crystal; symmetry; system; observed; theory; remark; result
C15 ThRu2; -; -; volume 18.67 Å³/atom (diffraction); CHGNet 0.3.0 (machine-learned potential); -; volume 19 Å³ per atom
orthorhombic BST50; No. 44; -; -; DFT (PBE); -; longest distance from Ba to its first shell of neighbours 2.963 Å
monoclinic Sn4Se3Te; No. 6; -; -; DFT (LDA); -; mean electron effective mass 0.20 electron masses
cubic perovskite CaSnO3; Pm-3m; -; -; DFT (r2SCAN); -; formation energy -2.4 eV per atom
hexagonal ZrFe6Ge6; No. 191; -2.4% biaxial strain in the (11-20) plane; unstrained ZrFe6Ge6 (P6/mmm): ordered moment 1.96 μB (for Fe, 2 K, powder neutron diffraction); LDA (VWN); -; "density of states within about 0.4 eV of the Fermi level 1.054 states/eV per atom; spin polarisation near the Fermi level -39.12 %; largest spin moment on one atom 1.435 μB"
tetragonal Al2NP; No. 115; -; -; revPBE; -; "density of states within about 0.2 eV of the Fermi level 0.071 states/eV per atom; shear modulus (Hill average) 62.72 GPa; Young's modulus (Hill average) 158.1 GPa; elastic constant C11 196.6 GPa; elastic constant C12 52.30 GPa; elastic constant C13 85.44 GPa"
cubic cesium sodium indium chloride; No. 225; +0.8% biaxial strain in the (001) plane; -; DFT (PBEsol); -; static dielectric constant 9
TlNaF2; R-3m; -; -; SevenNet-0+D3(BJ) (machine-learned potential); -; lowest optical phonon at the zone centre (negative if imaginary) 59.66 cm⁻¹
fluorite-type PtGa2; -; -; -; DFT (r2SCAN); -; "density of states within about 0.2 eV of the Fermi level 0.355 states/eV per atom; mean Fermi velocity 11.34 10⁵ m/s; shear modulus (Hill average) 22.80 GPa; Young's modulus (Hill average) 64.71 GPa; elastic constant C11 154.0 GPa; elastic constant C12 123.5 GPa"
orthorhombic HfSi5C4Ge2; No. 25; -; -; AM05; doubtful: it includes the strain energy of another functional's geometry; formation energy 0.2 eV per atom
hexagonal In2MgPb; No. 194; -; -; DFT (PBEsol); doubtful: the k-mesh, or the interpolation on it, may be too coarse; density of states within about 0.2 eV of the Fermi level 0.408 states/eV per atom
CdZnS2; P3m1; -; -; DFT (PBEsol); -; "lattice constant a 3.932 Å; lattice constant c 6.518 Å; density 4.602 g/cm³; mean distance to the nearest neighbour 2.371 Å; shortest distance from Zn to its first shell of neighbours 2.315 Å; longest distance from Zn to its first shell of neighbours 2.376 Å"
orthorhombic Mg2SnSiN4; No. 39; -; -; DFT (PBE); doubtful: it includes the strain energy of another functional's geometry; energy relative to the I-4 order 40.20 meV/atom
cubic carbon; No. 227; +1.5% biaxial strain in the (001) plane; unstrained C (cubic, Fd-3m): density 3.51 g/cm³; DFT (PBEsol); -; "density 3.464 g/cm³; mean distance to the nearest neighbour 1.552 Å; shortest distance from C to its first shell of neighbours 1.552 Å; longest distance from C to its first shell of neighbours 1.552 Å; strain normal to the (001) plane -0.386 %"
monoclinic HfNbV2O8; No. 12; -; -; DFT (PBE); -; mean distance from the V site to its 6 nearest neighbours 1.990 Å
copper; -; at 8 GPa; Cu (Fm-3m) at ambient pressure: volume 11.58 Å³/atom (diffraction); MEAM (force field); -; volume 11 Å³ per atom
trigonal ZrCrSb2; No. 164; -; -; PW91; not the ground state; calculated band gap 0.0 eV
monoclinic K3TaNb2O9; No. 8; +1% biaxial strain in the (001) plane; -; DFT (PBEsol); -; "longest distance from O to its first shell of neighbours 2.151 Å; strain normal to the (001) plane -0.993 %"
trigonal zirconium oxysulfide; No. 156; -; -; rev-vdW-DF2; -; mean electron effective mass 1.26 electron masses
rhombohedral nickel gallate; No. 160; +0.75% uniaxial strain along [0001]; NiGa2O4 (alloy, Fd-3m): band gap 3.8 eV (film, spectroscopic ellipsometry); DFT (PBE); -; calculated band gap 0.0 eV
cubic Rb2InScF6; No. 225; -; -; DFT (PBEsol); -; "density 3.870 g/cm³; mean distance to the nearest neighbour 2.314 Å; lattice constant a 9.139 Å; mean distance from the Rb site to its 12 nearest neighbours 3.242 Å"
Mg2CdIn2SiO8; Cm; +1.6% biaxial strain in the (001) plane, other dimensions held; -; DFT (r2SCAN); doubtful; hole mass (harmonic mean over directions) 2.352 m_e
orthorhombic BaSrSnTiO6; No. 47; +0.5% uniaxial strain along [001]; -; DFT (PBEsol); -; "hole mass (harmonic mean over directions) 1.070 m_e; energy relative to the unstrained cell 0.225 meV/atom; uniaxial stress, positive in tension 1.296 GPa"
orthorhombic Ca2ZrTiO6; No. 25; -; -; DFT (PBEsol); -; mean electron effective mass 0.85 electron masses